According to HSE06, PtS2 (Fd-3m, no. 227) has a calculated band gap E_g of 2.11 eV. As measured, PtS2 (P-3m1) has a band gap of 0.7 eV (powder, quoted from Hulliger). At the GW (G₀W₀@r²SCAN) level, SrVO3 (P21/m) shows a calculated band gap E_g of 2.26 eV. At the HSE06 level, Bi(N3)3 (P-1) shows a calculated band gap E_g of 2.99 eV. At the r²SCAN level, Rh5GaB2 (Immm) shows a calculated band gap E_g of 0.00 eV. According to HSE06, BeInF3 (Pnma) has a calculated band gap E_g of 3.05 eV. At the r²SCAN+U level, Rb2LiCrO4 (Fddd, no. 70) shows a calculated band gap E_g of 0.71 eV. At the r²SCAN level, Ba2Pt7Ga12 (P-6, no. 174) shows a calculated band gap E_g of 0.00 eV. According to HSE06, NaBaP3O9 (P212121) has a calculated band gap E_g of 7.46 eV.